Calculations on orthorhombic Pt3CoO6 (#65) (pressurized to 2 GPa) with r2SCAN+rVV10 (remark: not the ground state) yield a largest spin moment on one atom of 2.659 μB.

Calculations on monoclinic VZrO4 (#7) with HSE06 yield a largest spin moment on one atom of 0.836 μB.

With PBEsol, we obtain for tetragonal Mn2La2O3Se2 (#139) a largest spin moment on one atom of 3.775 μB. Measurements on it find an ordered moment of 4.147 μB (for Mn, 6 K, neutron powder diffraction).

With r2SCAN, we obtain for rhombohedral PtNiF6 (#148) ((10-10) plane strained biaxially by +1.5%) a largest spin moment on one atom of 1.737 μB, an energy relative to the unstrained cell of 1.642 meV/atom and a mean in-plane stress, positive in tension of 1.478 GPa.

Calculations on rhombohedral FeBiO3 (#161) ((10-10) plane strained biaxially by -1%) with r2SCAN+rVV10 yield a largest spin moment on one atom of 3.867 μB, an energy relative to the unstrained cell of 1.219 meV/atom and a mean in-plane stress, positive in tension of -1.613 GPa. In experiments on unstrained FeBiO3 (rhombohedrally distorted perovskite, R3c), the ordered moment is 4.11 μB (single crystal, for Fe).

Calculations on trigonal Re2NiO8 (#164) with LDA+U yield a largest spin moment on one atom of 1.781 μB.

With HSE06, we obtain for tetragonal CrSc2N3 (#139) (lattice parameters set to Sc2TiN3 values) a largest spin moment on one atom of 2.659 μB.

Calculations on rhombohedral Mn2Sr2BaO8 (#160) with LDA+U yield a largest spin moment on one atom of 1.754 μB.